First-principles data

PET-OMat-S (machine-learned potential) gives trigonal Ta5VC4 [P-3m1] a ΔHf of -0.4 eV/atom.
DFT-LDA predicts that CdSrCuO3 [Imm2] has an atomic volume of 13 Å^3/atom.
HSE06+D3(BJ)-ATM predicts that NaLaZr2O6 [P4/mmm] (at 16 GPa) has a theoretical band-gap energy of 4.8 eV.
GW (G0W0 from LDA) gives hexagonal WMoS4 [P-6m2] a theoretical band-gap energy of 1.2 eV. In the lab, WMoS4 (alloy, P63/mmc) shows a band gap of 1.4 eV (photoluminescence at ambient conditions).